| Crystal | Space group | Case | measured | Theory | Result |
|---|---|---|---|---|---|
| LiBiWO6 | Imma | - | - | vdW-DF-C09 | hole effective mass (harmonic mean over directions) 4.029 m₀ |
| In | I4/mmm | +1.5% biaxial strain in the (001) plane | unstrained In (I4/mmm): volume = 26.14 Å³/atom (diffraction) | PET-OMAD-S (machine-learned potential) | atomic volume 25.6 A^3/atom |
| zinc-blende ZnS | F-43m, No. 216 | strained +3.6% in shear between [001] and [110] | unstrained ZnS (cubic, F-43m): static permittivity = 8.2 (single crystal, free (constant stress)) | r2SCAN meta-GGA | static relative permittivity 8.6 |
| Nb2AsP | Imm2 | +5.4% shear strain between [100] and [010] | - | PET-OMAD-S (machine-learned potential) | strain energy per atom 23.41 meV per atom; shear stress 8.509 GPa |